Simulation summary

In2AuNi5 (space group I4/mmm, no. 139) | DFT-r2SCAN | volume per atom 13.6 Å³/atom
Au6LaSi2 (space group P4/mmm, no. 123), biaxially strained by +0.8% in the (001) plane | r2SCAN+rVV10 | volume per atom 18.5 Å³/atom
AsCl5 (space group C2/m), at 1 GPa | HSE06+D3 | volume per atom 26.0 Å³/atom
BaAsF (space group Cmcm, no. 63) | SevenNet-l3i5 (machine-learned potential) (remark: doubtful: it relaxed to a cell whose proportions differ from the given one's by over 8%) | volume per atom 24.1 Å³/atom
TiCoScSi2 (space group C2/m, no. 12), biaxially strained by +3% in the (100) plane | PET-OMat-S (machine-learned potential) | volume per atom 15.5 Å³/atom
SnPb3MgSe5 (space group R3m, no. 160) | N12 | volume per atom 26.7 Å³/atom
U2N2S (space group P-3m1, no. 164) | r2SCAN-L (remark: doubtful) | volume per atom 17.1 Å³/atom
Bi4Y2O9 (space group C2/m, no. 12) | MACE-MPA-0 (machine-learned potential) | volume per atom 16.3 Å³/atom
Al2NiRu (space group P4/mmm, no. 123), biaxially strained by +3% in the (100) plane | PET-OMat-S (machine-learned potential) | volume per atom 13.3 Å³/atom
CuNpSbO (space group P4/nmm, no. 129) | DFT (LDA) | volume per atom 16.6 Å³/atom
Al2Ga4Ca3 (space group C2/m, no. 12) | DFT-r2SCAN | volume per atom 22.1 Å³/atom
HfS3 (space group Cmcm, no. 63), biaxially strained by +2% in the (010) plane | PET-MAD-S 1.6+D3(BJ) (machine-learned potential) | volume per atom 21.3 Å³/atom
GaCd2LiS4 (space group I-4, no. 82), biaxially strained by +3% in the (001) plane | DFT-HSE06 | volume per atom 23.0 Å³/atom
ScPd6In2 (space group P-62m) | DFT-HSE06 | volume per atom 16.7 Å³/atom
MnVSe5 (space group P21/m, no. 11) | r2SCAN+rVV10 | volume per atom 21.5 Å³/atom
AuLi3F6 (space group R3, no. 146) | SevenNet-0 (machine-learned potential) | volume per atom 11.4 Å³/atom
RbSbV2O6 (space group I-42m), at 3 GPa | DFT-PBEsol (remark: doubtful) | volume per atom 11.0 Å³/atom
SrBr2 (space group P63/mmc, no. 194) | DFT-PBEsol | volume per atom 28.7 Å³/atom; vs experimental value: SrBr2 (P4/n): volume 32.22 Å³/atom (diffraction)
MnY2S4 (space group Fd-3m, no. 227), uniaxial strain ∥ [001]: +3% | DFT (LDA) | volume per atom 22.6 Å³/atom
AgCaSb (space group Pnma, no. 62), biaxially strained by +1.5% in the (001) plane | DFT-PBEsol | volume per atom 24.3 Å³/atom; vs experimental value: unstrained AgCaSb (Pnma): volume 24.75 Å³/atom (diffraction)
In3Ga2NiLu3 (space group P-62m, no. 189) | PET-OMat-S (machine-learned potential) | volume per atom 20.9 Å³/atom
Ag2MgSiTe3S (space group P1, no. 1) | DFT-PBEsol | volume per atom 27.7 Å³/atom
Ni3Pt3Ti2 (space group Pmmm, no. 47), uniaxial strain ∥ [010]: -0.5% | DFT-PBEsol | volume per atom 13.1 Å³/atom
CuPt4Ni3 (space group P4/mmm, no. 123), uniaxial strain ∥ [001]: +2% | DFT-r2SCAN (remark: doubtful) | volume per atom 13.3 Å³/atom
TiZr4O5 (space group C2/m, no. 12) | mBEEF | volume per atom 13.1 Å³/atom
Cu8RuCoPt4 (space group P2/m, no. 10) | DFT-PBEsol | volume per atom 12.7 Å³/atom
Bi4In2Ba3 (space group C2/m, no. 12) | DFT-PBEsol | volume per atom 37.2 Å³/atom
NaK7O4 (space group Imm2, no. 44) | DFT-r2SCAN | volume per atom 24.2 Å³/atom
SnGe3S4 (space group R-3m, no. 166) | DFT-r2SCAN | volume per atom 20.8 Å³/atom
NiZrSi (space group P-62m, no. 189) | PET-OMat-S (machine-learned potential) | volume per atom 15.1 Å³/atom
PtPdMnO6 (space group P-31c, no. 163), non-spin-polarized | SCAN+rVV10 | volume per atom 10.9 Å³/atom
ZnTi2O (space group Cmcm, no. 63) | DFT-PBEsol | volume per atom 12.3 Å³/atom